When Ba3CoSb2O9 (P63/mmc) is measured, the ordered moment is 1.35 μB (6-layer polytype, for Co, 2.3 K, powder neutron diffraction) and the saturation moment per atom is 0.1293 μB (single crystal, in a saturating field, along c, 1.3 K, pulsed-field magnetization above the 32.8 T saturation field). r2SCAN+U predicts that 6H-Ba3CoSb2O9 has a maximum local magnetic moment of 2.63 Bohr magnetons, a volume magnetization μ_0M of 0.00 T and a magnetic energy difference ΔE = E_other − E_FM (lowest-energy other order) of -8 meV per magnetic atom. r2SCAN gives a (11-1)-oriented surface of ordered TiGe0.125Si0.875 in P-1 an E_surf of 1.9 J/m². Measurements on SrAl2O4 (P21) find a band gap of 6.5 eV. r2SCAN+rVV10 gives SrAl2O4 in C2 a calculated band gap of 4.8 eV. the study of adsorption in HSE06+D4 (starting from r2SCAN's structures) gives a (010)-oriented surface of Zr2NbC3 in Pnma a hydrogen adsorption energy E_ads at the HSE06-D4 level of -0.42 eV, a nitrogen adsorption energy E_ads at the HSE06-D4 level of -0.23 eV and a HSE06-D4 adsorption energy of H relative to that of N of -0.20 eV. LDA gives W3Si4 in I4/mmm a G of 191 GPa and an elastic modulus of 459 GPa. r2SCAN gives skutterudite FeSb3 a cell volume per atom of 24 Å³/atom. learned potential, on a structure that it relaxed and DFT didn't predicts that a (310)-oriented surface of Ni2FeO4 in Fd-3m (slab: large) has an E_ads of H2O (MLIP energy and geometry, no DFT relaxation) of -0.92 eV and an E_ads(H2O) − E_ads(NH3) (MLIP energies, MLIP-relaxed geometry, no DFT relaxation) of 0.311 eV. r2SCANh predicts that Sr16Rh8Ta7SbO48 in I4/m has a net magnetic moment μ of 0.0 Bohr magnetons per atom. r2SCAN+rVV10 predicts that a (101)-oriented surface of Tl2Hg3Te4 in C2/c has an E_surf of 0.3 J/m². r2SCAN gives a (20-21)-oriented surface of hexagonal Ta2N in P-31m a workfunction of 3.6 eV. r2SCAN gives NiPt3Ga in Cmcm a cell volume per atom of 14 Å³/atom. HSE06 predicts that Zn2SiSe4 in I-42m has a cell volume per atom of 24 Å³/atom. r2SCAN predicts that LaIr2B2 in Fddd has a net magnetic moment μ of 0.0 Bohr magnetons per atom. r2SCAN predicts that a (010)-oriented surface of Mn8Si2B3 in Pmmn has an E_surf of 2.1 J/m². HSEsol predicts that Rb24BaCd7I40 in I-4m2 has a calculated band gap of 3.5 eV. DD-r2SCANH with spin-orbit coupling gives CuC2H4SI in P4/n a DD-r²SCANH direct–fundamental gap difference E_g,dir − E_g of 0.16 eV. r2SCAN+rVV10 predicts that the (01-12) surface of Sb3Te2 in R-3m (remark: perhaps lowered by a distortion) has an E_surf of 0.4 J/m². r2SCAN+rVV10 predicts that Tb5SiTe4 in I4/m has a formation enthalpy of -1.5 eV/atom. When TiO2 (P42/mnm) is measured, the formation enthalpy is -945 kJ/mol (rutile, 298 K). HSE06 gives rutile TiO2 a formation enthalpy of -3.2 eV/atom. r2SCAN gives LiBa3Ir2O9 in P63/mmc (remark: the magnetic order is undecided) a net magnetic moment μ of 0.0 Bohr magnetons per atom. r2SCAN+rVV10 predicts that Sc3GaN in Pm-3m has a formation enthalpy of -1.3 eV/atom. r2SCAN gives Sr3Ru2O9 in P-1 (remark: the magnetic order is undecided) a maximum local magnetic moment of 0.86 Bohr magnetons and a volume magnetization μ_0M of 0.00 T. r2SCAN predicts that the (001) surface of Ra5YO6 in C2/m has a workfunction of 2.5 eV. r2SCANh predicts that Sr16AlGe7O32 in P1 has a formation enthalpy of -2.8 eV/atom. r2SCAN predicts that the (110) surface of LiTi2Ir3 in P4/mmm has an E_surf of 2.2 J/m². Measurements on HfTaC2 (alloy, Fm-3m) find a linear thermal expansion coefficient of 7.41 10⁻⁶/K (95.7% dense, 298 to 2273 K). r2SCAN gives HfTaC2 in R-3m a r2SCAN full-QHA average linear CTE at 300 K of 5.8 ppm/°C and a degree of cancellation of the positive thermal expansivity contribution by negative-γ phonon modes at T = 300 K (r2SCAN meta-GGA) of 0.00 %. r2SCAN predicts that Fe2Co3Ga in P-3m1 has an rms Fermi velocity of 8.06 10⁵ m/s, an unscreened plasma frequency along a of 5.68 eV, a plasma frequency along the b axis of 5.68 eV and an unscreened plasma frequency along c of 4.52 eV. Experimentally, LaNiO3 (R-3c) has a volume of 11.25 Å³/atom (diffraction). PBEsol gives rhombohedral LaNiO3 a cell volume per atom of 11 Å³/atom. r2SCAN predicts that a (10-10)-oriented surface of HgTi3N2 in P63/mmc (remark: on (10−10), next to Ti) has an energy barrier for H2O dissociation from the molecularly adsorbed state (r²SCAN) of 0.29 eV, a r2SCAN final-state (FS) energy of H2O split into neighbouring adsorbates of -3.13 eV and a transition-state (TS) energy for H2O splitting at the r2SCAN level of -0.622 eV. r2SCAN gives Nb6GaSn in Pm-3 a theoretical density of 8.63 g/cc, a signed distance to the hull of all other phases (positive above) of 38 meV/atom, a cohesive energy of the solid of 5.80 eV/atom and a density of states at the Fermi level of 1.16 per eV per atom. r2SCAN+U predicts that FeIn(BO3)2 in R-3 (gap: HSE06, wavelength: 589, thickness: 500) has a calculated E_P at the smallest direct gap of 0.03 eV. HSE06 gives SrZnOSe in P63mc a net magnetic moment μ of 0.0 Bohr magnetons per atom.